First-principles data

r2SCAN+rVV10 gives Mn₂SbF₇ (space group Cm, #8) a volume of 13 Å³ per atom. r2SCAN+rVV10 gives NaPbAsTe3 (space group Cm) a volume of 31 Å³ per atom. r2SCAN+rVV10 gives PtSeS (space group Pc, #7) a volume of 21 Å³ per atom. HSE06+D3 predicts that AgInSiTe4 (space group I-4) has a volume of 30 Å³ per atom. DFT (PBE) gives LaCr2Ge2 (space group I4/mmm) a volume of 19 Å³ per atom. PBE0 gives PbSbF₅ (space group Amm2, #38) a volume of 17 Å³ per atom. DFT (r2SCAN) predicts that Sr₂Cu₃O₄Cl₂ (space group I4/mmm, #139) has a volume of 17 Å³ per atom. In experiments on it, the volume is 17.07 Å³/atom (diffraction). DFT (r2SCAN) predicts that IrZnGa (space group Fdd2, #43) has a volume of 14 Å³ per atom. DFT (r2SCAN) predicts that Li₃Sc₃Nb₂C₄ (space group R3̄m, #166) has a volume of 16 Å³ per atom. DFT (r2SCAN) gives K₂Pd₃Te₄ (space group Fmmm, #69) a volume of 31 Å³ per atom. r2SCAN+rVV10 predicts that TiOS (space group P4/nmm) has a volume of 12 Å³ per atom. DFT (PBE) gives LaNi4B4 (space group P42/n) a volume of 11 Å³ per atom. DFT (PBE) predicts that Rh2CoGa (space group Fm-3m) has a volume of 13 Å³ per atom. DFT (PBE) predicts that TiFeCo₂ (space group Fm3̄m, #225) has a volume of 12 Å³ per atom. r2SCAN+rVV10 gives CsZnAs (space group P6₃/mmc, #194) a volume of 30 Å³ per atom. DFT (r2SCAN) predicts that CsAsTeO₆ (space group P6₃22, #182) has a volume of 17 Å³ per atom.